First-principles data

## InAlGa2N3P (space group Pm), -2% biaxial strain in the (001) plane
RPBE results
average volume per atom: 14.6 Å^3/atom

## ordered In0.25Ga0.75Se (space group P3m1, trigonal)
PBE+D4 results
orientationally averaged effective hole mass (harmonic average): 0.182 m_e

## LiF, -0.5% strain applied along the [001] axis
r²SCAN results
average volume per atom: 8.1 Å^3/atom
experiment: unstrained LiF (Fm-3m): volume = 8.17 Å³/atom (diffraction)

## ordered AuGa0.5Al1.5 (space group Pmmm, orthorhombic)
r²SCAN results
density of electronic states g(E) within roughly 0.2 eV on either side of the Fermi level: 0.363 states/eV per atom

## LaNiZn (space group P-62m)
r²SCAN results
average volume per atom: 19.7 Å^3/atom

## PdSe (space group P63/mmc, hexagonal)
GGA-PBE results
remark: doubtful: it includes the strain energy of another functional's geometry
E_f: -0.21 eV per atom

## WNbSiGe (space group Pmm2, orthorhombic)
DFT-LDA results
density of electronic states g(E) within roughly 0.2 eV on either side of the Fermi level: 0.531 states/eV per atom

## CdSiSb2 (space group P4/mmm, tetragonal)
GGA-PBEsol results
density of electronic states g(E) within roughly 0.2 eV on either side of the Fermi level: 0.470 states/eV per atom

## Pb3Ti2SnO9 (space group Pm)
LDA+U results
remark: doubtful
orientationally averaged effective hole mass (harmonic average): 0.593 m_e

## Ge3SO6 (space group Cmcm, orthorhombic), under 2 GPa
rSCAN results
CBM effective mass: 0.61 m_e

## AgCd3VO6 (space group R-3c, rhombohedral)
PBE+U results
E_f: -1.40 eV per atom

## Al3AsSb2 (space group P3m1, trigonal), biaxially strained by -3% in the (10-10) plane
WC results
remark: doubtful: the gap is so narrow that the bands may be inverted
orientationally averaged effective hole mass (harmonic average): 0.188 m_e

## ZrGeO4 (space group P4/nbm, tetragonal)
DFT-LDA results
CBM effective mass: 1.05 m_e

## ilmenite-type MgGeO3, under 2.5 GPa
PBE+D3 results
orientationally averaged effective hole mass (harmonic average): 2.055 m_e

## Sr2ZnWO6 (space group Fm-3m, cubic), under 4 GPa
GGA-PBEsol results
average volume per atom: 12.2 Å^3/atom
experiment: Sr2ZnWO6 (Fm-3m) at ambient pressure: volume = 12.59 Å³/atom (diffraction)

## NbW6MoPt4 (space group Pm, monoclinic), biaxially strained by -1% in the (010) plane
SevenNet-l3i5 (machine-learned potential) results
energy difference ΔE with respect to the unstrained lattice: 3.832 meV atom⁻¹
mean in-plane normal stress in the tension-positive convention: -3.932 GPa

## Zr2VN (space group P63/mmc, hexagonal)
MACE-MPA-0 (machine-learned potential) results
lowest zone-centre optic mode frequency (negative when imaginary): 19.77 cm^-1

## Ta2NbGe3Si3 (space group C2), +1% uniaxial strain along [100]
GGA-PBEsol results
average volume per atom: 15.2 Å^3/atom

## GdTiB3C (space group Pbam, orthorhombic)
PBE+U results
maximum local spin moment: 6.870 μB

## MgIn (space group P4/mmm), -2% biaxial strain in the (110) plane
revTPSS results
remark: doubtful
energy difference ΔE with respect to the unstrained lattice: 6.891 meV atom⁻¹

## CuAu-type PtNi, under 16 GPa
GGA-PBEsol results
remark: without LO-TO splitting
highest optical phonon frequency at Γ: 295 cm^-1

## In3Ga2Al2As7 (space group R3m, rhombohedral), biaxially strained by +0.5% in the (0001) plane
GGA-PBEsol results
energy difference ΔE with respect to the unstrained lattice: 0.480 meV atom⁻¹
mean in-plane normal stress in the tension-positive convention: 0.655 GPa

## Zr2CS MAX phase (space group P63/mmc)
optB86b-vdW results
remark: doubtful: it includes the strain energy of another functional's geometry
E_f: -1.54 eV per atom

## BaTaO3 (space group P63/mmc)
GGA-PBE results
density of electronic states g(E) within roughly 0.4 eV on either side of the Fermi level: 0.200 states/eV per atom

## Al2Ni (space group Fm-3m), on the lattice of Al2Cu
GGA-PBEsol results
avg. NN distance rNN: 2.485 Å
avg. NN distance at the Ni site (8 neighbors): 2.485 Å

## ordered Cd0.2Zn0.8Se (space group I-4m2, tetragonal), biaxially strained by -2.4% in the (001) plane
DFT-LDA results
CBM effective mass: 0.08 m_e

## Hf2TaSe6, isolated sheet
r²SCAN+rVV10 results
density of electronic states g(E) within roughly 0.2 eV on either side of the Fermi level: 0.313 states/eV per atom

## Mg2AuIn (space group Pmm2, orthorhombic), biaxially strained by +1% in the (010) plane
GGA-PBE results
remark: doubtful
energy difference ΔE with respect to the unstrained lattice: 0.858 meV atom⁻¹

## WSiAs (space group P4/nmm, tetragonal)
BLYP results
average volume per atom: 16.7 Å^3/atom

## Sr2ZrTiO6 (space group Fm-3m)
r²SCAN results
a-axis length: 8.058 Å
mass density: 5.209 g/cc
avg. NN distance rNN: 2.146 Å
shortest bond length from O to its first coordination sphere: 1.956 Å
maximum distance from O to its first-shell neighbors: 2.073 Å

## ordered Cd0.5Zn0.5Se (space group P-4m2, tetragonal)
PW91 results
average volume per atom: 26.6 Å^3/atom

## NaF (space group Fm-3m, cubic), fixed AgF cell
GGA-PBEsol results
avg. NN distance rNN: 2.440 Å
avg. NN distance at the Na site (6 neighbors): 2.440 Å